Simulation summary

HfZrSe4 [Pmmn] by GGA-PBE (remark: doubtful: the gap is so narrow that the bands may be inverted) → hole mass (harmonic mean over directions) 0.262 m_e
ZnO [P6₃mc, hexagonal] by GGA-PBE → calculated band gap 0.65 eV; vs measured: ZnO (hexagonal): band gap = 3.44 eV (direct, at low temperature)
Mg₂In₂O₅ [C2/m, monoclinic] by r2SCAN meta-GGA (remark: doubtful: it includes the strain energy of another functional's geometry) → energy of formation -2.28 eV/atom
hcp In [P63/mmc] by GGA-PBE → density of states within about 0.4 eV of the Fermi level 0.487 states/eV per atom, energy relative to the R-3m structure -0.97 meV/atom
CdZn3S3Se [Pm], +1% biaxial strain in the (001) plane by GGA-PBEsol → longest distance from Zn to its first shell of neighbours 2.471 Å, strain normal to the (001) plane -0.911 %
Sr₂TiRuO₆ [I4/m, tetragonal] by GGA-PBE → lattice constant a 5.569 Å, lattice constant c 7.889 Å, density 5.703 g/cm³, mean distance to the nearest neighbour 2.114 Å
Hf₅CO₄ [R-3m, rhombohedral] by GGA-PBE (remark: doubtful: it includes the strain energy of another functional's geometry) → energy of formation -1.92 eV/atom
AlB2P2As [P3m1], +3% biaxial strain in the (10-10) plane, other dimensions held by GGA-PBEsol → density of states within about 0.2 eV of the Fermi level 0.242 states/eV per atom, energy relative to the unstrained cell 24.95 meV/atom, mean in-plane stress, positive in tension 8.510 GPa
SnSi₂ [I-4m2, tetragonal], biaxially strained by +0.8% in the (110) plane by DFT-LDA → lowest optical phonon at the zone centre (negative if imaginary) 68.75 cm⁻¹
ScGe₂GaSe₅ [P3m1, trigonal] by rVV10 → lattice constant a 3.938 Å, lattice constant c 15.89 Å, density 5.095 g/cm³, mean distance to the nearest neighbour 2.706 Å
TiO₂(B), -3% [010] uniaxial strain by Buckingham (force field) → energy relative to the unstrained cell 10.52 meV/atom, uniaxial stress, positive in tension -9.495 GPa
Nd₂O₂Se [P-3m1, trigonal], biaxially strained by -1% in the (0001) plane by GGA-PBE → volume 19.1 Å³/atom; vs measured: unstrained Nd2O2Se (P-3m1): volume = 19.12 Å³/atom (diffraction)
ZrSi₅N₈ [Pm, monoclinic] by GGA-PBE → hole mass (harmonic mean over directions) 1.205 m_e
WTiMo₂Se₈ [Pm, monoclinic] by rev-vdW-DF2 → energy of formation -0.63 eV/atom
NaLi₅P₂ [P3m1, trigonal] by GGA-PBEsol → volume 16.1 Å³/atom
CuCo2O4 [Fd-3m], -0.8% biaxial strain in the (001) plane by PET-OMat-S (machine-learned potential) → energy relative to the unstrained cell 0.787 meV/atom, mean in-plane stress, positive in tension -1.585 GPa
MoSe₂, 2D sheet, under an in-plane biaxial strain of -1% by r2SCAN meta-GGA → lowest optical phonon at the zone centre (negative if imaginary) 168.7 cm⁻¹
Fe3Pd [Cmmm], at 3 GPa by MACE-MPA-0 (machine-learned potential) → volume 12.9 Å³/atom; vs measured: Fe3Pd (Pm-3m) at ambient pressure: volume = 13.91 Å³/atom (diffraction)
NaLaHf₂O₆ [Amm2, orthorhombic] by GGA-PBE → calculated band gap 3.71 eV
LaTaO₄ [P2/c, monoclinic] by PET-OMat-S (machine-learned potential) → volume 14.0 Å³/atom; vs measured: LaTaO4 (Cmc21): volume = 13.72 Å³/atom (diffraction)
GeSiC₂ [P3m1, trigonal] by GGA-PBEsol (remark: without LO-TO splitting) → top optical phonon 798 cm-1
orthorhombic PtSi by SevenNet-l3i5 (machine-learned potential) → shear modulus (Hill average) 31.09 GPa, Young's modulus (Hill average) 87.45 GPa
SrCo2Ge2O8 [P1] by PBE+U → lattice constant a 5.402 Å, lattice constant b 5.449 Å, lattice constant c 7.955 Å
PdNb₂Te₆, 2D sheet, under an in-plane biaxial strain of +1.5% by r2SCAN meta-GGA → work function 4.93 eV